Computed values

## SbOCl3 (P42/mnm), at 1.5 GPa
r2SCAN+rVV10 results
electron band mass: 1.32 m_e

## BaAu₂Se₂ (I4/mmm)
PET-OMat-S (machine-learned potential) results
ΔEf: -0.65 eV per atom

## Ta2Nb3CN4 (P3m1)
MACE-MPA-0 (machine-learned potential) results
mean atomic volume: 11.1 Å3/atom

## pilsenite (Bi₄Te₃)
rVV10 results
ΔEf: -0.16 eV per atom

## cubic RbPbBr₃, fixed CsPbBr₃ cell
BLYP results
hole conductivity effective mass (directional harmonic mean): 0.172 m_e

## MnCoCuPb (F-43m)
PBE results
DOS near EF (about ±0.2 eV): 0.888 states/eV per atom
mean carrier speed at the Fermi energy: 3.419 10⁵ m/s
spin polarization near the Fermi level: -41.34 %
maximum spin magnetic moment on a single atom: 3.447 μB

## ScPb2SbO6 (Fm-3m), +4.5% biaxial strain in the (001) plane, other dimensions held
PBEsol results
strain energy: 54.12 meV/atom
half-trace of the in-plane stress tensor (compression negative): 12.99 GPa

## Sr₂TiRuO₆ (I4/m)
r2SCAN results
mean atomic volume: 12.1 Å3/atom

## InPO₄ (P3₁21)
MACE-MPA-0 (machine-learned potential) results
mean atomic volume: 15.5 Å3/atom
experiment: InPO4 (Cmcm): volume 11.75 Å³/atom (diffraction)

## GaSe (C2/m)
PET-MAD-S 1.6+D3(BJ) (machine-learned potential) results
mean atomic volume: 25.1 Å3/atom
experiment: GaSe (P63/mmc): volume 24.13 Å³/atom (diffraction)

## SnHgSeTe (Pm)
PBE results
calculated band gap Eg: 0.00 eV

## ScTiBiAlO₆ (R3), +0.8% (0001) biaxial strain
PBEsol results
total magnetic moment per atom: 0.06 μB per atom

## ZrTiSe4 (P2/m), -0.75% biaxial strain in the (100) plane
PBEsol results
calculated band gap Eg: 0.00 eV

## Ag₂Na₂Cl₃Br (Pmm2), (001) biaxial strain, ε∥ = +2.4%, ε⊥ = 0
PBE results
average nearest-neighbor distance: 2.834 Å
smallest first-neighbour distance of sodium: 2.813 Å
longest Na–X distance (X = first-shell neighbor): 3.052 Å

## HgTe (P6₃/mmc)
PBE results
remark: doubtful
DOS near EF (about ±0.2 eV): 0.242 states/eV per atom

## HfTiN₂ (P4/mmm)
AM05 results
DOS near EF (about ±0.2 eV): 0.398 states/eV per atom
mean carrier speed at the Fermi energy: 7.522 10⁵ m/s

## Ru₇Ir₃ (P3m1), [11-20], [1-100] shear strain component = +2.25%
PBEsol results
average nearest-neighbor distance: 2.626 Å
smallest first-neighbour distance of ruthenium: 2.592 Å
longest Ru–X distance (X = first-shell neighbor): 2.727 Å

## InAl2GaO6 (R3)
r2SCAN results
mean atomic volume: 9.7 Å3/atom

## CdZnS₂ (R3m), (10-10) biaxial strain, ε∥ = -1.5%, ε⊥ = 0
PBEsol results
strain energy: 5.653 meV/atom
half-trace of the in-plane stress tensor (compression negative): -2.542 GPa

## Sc₃Y₂GaN₆ (R3)
GW (G0W0@PBE) results
calculated smallest direct gap: 3.148 eV

## Cs₂ZrCl₃Br₃ (R3m), under 3 GPa
HSE06 results
calculated smallest direct gap: 3.841 eV

## alpha-LiFePO₄
LDA results
remark: not the ground state
mean atomic volume: 9.7 Å3/atom
experiment: volume 10.40 Å³/atom (293 K, diffraction)

## β′-AgZn (Pm-3m)
LDA results
DOS near EF (about ±0.2 eV): 0.235 states/eV per atom
mean carrier speed at the Fermi energy: 14.27 10⁵ m/s

## WNb₃Se₇Te (P3m1)
vdW-DF2 results
remark: doubtful
DOS near EF (about ±0.4 eV): 0.596 states/eV per atom